Simulation summary

r2SCAN+D3(BJ) gives orthorhombic SbH (Ama2) an atomic volume of 20.4 Å³/atom.

r2SCAN predicts that orthorhombic YMn2SnSi (Cmcm) (remark: doubtful: the cells may be in different spin or electronic states, so their differences needn't come from the stated change) has an atomic volume of 19.7 Å³/atom.

rMS-RPBEl gives SrS2 (I4/mcm) an atomic volume of 25.1 Å³/atom.

r2SCAN gives tetragonal Li2NaTaS4 (P-42m) ((001) biaxial strain, ε = +4.5%) an atomic volume of 34.5 Å³/atom.

HSEsol gives cubic Nb2FeMn (Fm-3m) (remark: doubtful) an atomic volume of 15.7 Å³/atom.

In the lab, NaH2N (Fddd) shows a volume of 11.79 Å³/atom (diffraction). r2SCAN predicts that monoclinic NaH2N (P21/m) has an atomic volume of 9.4 Å³/atom.

LAK gives orthorhombic Ni2CuAl (Pmmm) an atomic volume of 11.8 Å³/atom.

TPSS predicts that LaAuN (P4/nmm) has an atomic volume of 18.3 Å³/atom.